Calculated properties

ErFeO3 (No. 62); PBE+D3; static εr: 50
YAP (YAlO3); HSEsol; static εr: 16; vs experiment: static permittivity = 15.7 (at 10 GHz)
zinc-blende AlP (F-43m); BLYP; static εr: 10; vs experiment: static permittivity = 9.6 (cubic)
InBr (No. 63); r²SCAN+rVV10; static εr: 45; vs experiment: static permittivity = 34.7
DyFeO3 (No. 62); B3LYP; static εr: 31; vs experiment: static permittivity = 24.2 (along b, 2 K, LCR meter at 27 kHz)
Ba2ZnSi2O7 (No. 15); PBE; static εr: 10; vs experiment: static permittivity = 7 (polycrystal, microwave measurement)
InN; HSEsol; static εr: 12; vs experiment: static permittivity = 13.1
CaCuP2O7 (No. 14); PBE+D3; static εr: 9; vs experiment: static permittivity = 9.8 (monoclinic, ceramic, LCR meter)
ordered chalcopyrite ZnSnP2; PBEsol; static εr: 15; vs experiment: static permittivity = 10 (chalcopyrite, 300 K)
beta-GaS (P63/mmc); PBE; static εr: 7; vs experiment: static permittivity = 8.63 (average over crystal directions)
cubic double perovskite Ba2ZnWO6; revPBE; static εr: 53; vs experiment: static permittivity = 29.1 (ceramic, at 6.8 GHz, sintered at 1330 C)
geikielite (MgTiO3) (No. 148); r²SCAN+D3; static εr: 18; vs experiment: static permittivity = 17 (ceramic, at 1 MHz)
cubic BAs (F-43m); r²SCAN; static εr: 9
LiBa4Ta3O12 (P63mc); revPBE; static εr: 62; vs experiment: LiBa4Ta3O12 (8H): static permittivity = 28 (polycrystal, 298 K)
double perovskite Sr2YTaO6; HSE06+D3; static εr: 24; vs experiment: Sr(Y0.5Ta0.5)O3 (alloy, perovskite): static permittivity = 28 (ceramic, microwave frequency)
orthorhombic CaTa2O6; PBE; static εr: 48; vs experiment: CaTa2O6 (phase not stated): static permittivity = 21.2 (ceramic, microwave frequency)
orthorhombic KClO4; HSE06; static εr: 7; vs experiment: static permittivity = 5.9 (orthorhombic)
magnesite (MgCO3) (No. 167); revPBE; static εr: 8; vs experiment: static permittivity = 8.1 (298 K)
Li2GeO3 (No. 36); r²SCAN; static εr: 6; vs experiment: static permittivity = 6.36 (powder, Hakki-Coleman microwave resonator)
cubic NiO; HSE06+D3 (remark: D3 may have made this false); static εr: 12; vs experiment: static permittivity = 11.75 (298 K)
alpha-BiB3O6 (C2); PBEsol; static εr: 8; vs experiment: static permittivity = 12 (α, single crystal, 298 K, eps11 component, constant stress, impedance method)
BaCuB2O5 (C2); HSEsol; static εr: 8; vs experiment: static permittivity = 7.3 (ceramic, microwave frequency)
triclinic Ag2Mo2O7; PBE0 (remark: it relaxed far from the starting structure); static εr: 14; vs experiment: static permittivity = 13.3 (ceramic, microwave frequency, sintered at 460 °C)
PbHfO3 (Pbam); r²SCAN0; static εr: 94; vs experiment: static permittivity = 390 (300 K, at 100 kHz)